Calculated properties

Crystal, Space group, Case, Theory, Remark, Highest-frequency Γ mode without LO–TO splitting [cm^-1], experiment
KRb3Ag4Se4, I4mm, +1.8% shear strain between [001] and [110], MACE-MPA-0 (machine-learned potential), without LO-TO splitting, 127, -
NbMoCN, R3m, at 5 GPa, r2SCAN meta-GGA, without LO-TO splitting, 713, -
ScInN2, Cmmm, -, PET-OMAD-S (machine-learned potential), without LO-TO splitting, 547, -
B2 CoHf, -, on the lattice of CoIn, DFT-LDA, without LO-TO splitting, 188, -
HfSSe, P3m1, -, rev-vdW-DF2, without LO-TO splitting, 321, -
CsOsF6, R-3m, +3.6% shear strain between [1-100] and [11-20], SOGGA, without LO-TO splitting, 669, -
Ge3Pb2C3, Fmm2, -, HSE06 hybrid DFT, without LO-TO splitting, 635, -
Mg3CdO4, Imm2, -, DFT (PBEsol), without LO-TO splitting, 587, -
FeCuN, P4/nmm, at 12 GPa, HSE06 hybrid DFT, without LO-TO splitting, 591, -
AgCuF6, P312, -, PET-OMat-S (machine-learned potential), without LO-TO splitting, 474, -
Cs2O8IBr, I-4m2, +0.5% biaxial strain in the (001) plane, r²SCAN+D3(BJ)-ATM, without LO-TO splitting, 893, -
YCoH6, R-3m, -, rVV10, without LO-TO splitting, 1962, -
Nb8V, I4/mmm, -, SevenNet-0 (machine-learned potential), without LO-TO splitting, 174, -
T′-La2CuO4, -, -0.75% biaxial strain in the (100) plane, CHGNet 0.3.0 (machine-learned potential), without LO-TO splitting, 430, "unstrained La2CuO4 (Cmce): highest zone-centre phonon 684 cm⁻¹ (10 K, infrared reflectance with Kramers-Kronig analysis)"
PbZn4S2Se3, R3m, on the lattice of HgZn4S2Se3, HSE06 hybrid DFT, without LO-TO splitting, 363, -
Mg2HgZn2Se5, I-4m2, at 0.5 GPa, r2SCAN meta-GGA, without LO-TO splitting, 337, -
beta-WB, Cmcm, -1.2% uniaxial strain along [010], DFT (PBEsol), without LO-TO splitting, 662, -
Al2SeSBr2, P-1, -, DFT-LDA, doubtful: it relaxed to a cell whose proportions differ from the given one's by over 8%; without LO-TO splitting, 487, -
Au5Al, P-62m, -, PET-OMat-S (machine-learned potential), without LO-TO splitting, 172, -
TiGeTe, P4/nmm, on the lattice of HfGeTe, DFT (PBEsol), without LO-TO splitting, 238, -
Ba2NaIn, Fm-3m, -, r2SCAN meta-GGA, without LO-TO splitting, 121, -
Pd3In, Pm-3m, "+1.5% biaxial strain in the (111) plane, other dimensions held", DFT (PBEsol), without LO-TO splitting, 190, -
BeS, P-3m1, -1% biaxial strain in the (0001) plane, HSE06+D3, without LO-TO splitting, 632, -
LuSbI6, C2, "+2% biaxial strain in the (001) plane, other dimensions held", rVV10, without LO-TO splitting, 148, -
IrRh, R-3m, -, PET-OMAD-S (machine-learned potential), without LO-TO splitting, 224, -
In3AlP2As2, R3m, -, r2SCAN meta-GGA, without LO-TO splitting, 428, -
Zr3TaN, Pm-3m, -, r2SCAN meta-GGA, without LO-TO splitting, 510, -
Pt3Pd2Cu, P-3m1, -, DFT (PBEsol), without LO-TO splitting, 249, -
RuB, P-6m2, "+2% biaxial strain in the (10-10) plane, other dimensions held", PET-OMAD-S (machine-learned potential), without LO-TO splitting, 526, -
WMoRu2, Pmmm, -, r2SCAN meta-GGA, without LO-TO splitting, 224, -
SnSi3, Cm, +1.5% biaxial strain in the (001) plane, SevenNet-0 (machine-learned potential), without LO-TO splitting, 416, -
CsRb2Br3, P-3m1, -, HSE06 hybrid DFT, without LO-TO splitting, 103, -